Calculations on Lu substituting for Y (site 2 of 2) in Gd3YO6 in R-3 (1 in 4) with DFT-r2SCAN yield a computed maximum gap around the Fermi energy of 4.115 eV and a computed occupied-unoccupied gap of 4.115 eV. With DFT-PBEsol, we obtain for Ti on the Si site in CuSiO3 in Pmma (doped with 12.5% titanium) (remark: not the ground state; doubtful: the pseudopotential, basis or grid may have caused an error) a computed maximum gap around the Fermi energy of 1.556 eV and a computed occupied-unoccupied gap of 1.556 eV. Measurements on undoped CuSiO3 (dehydrated dioptase, R-3) find a band gap of 3.52 eV (powder, 300 K, UV-VIS reflectance).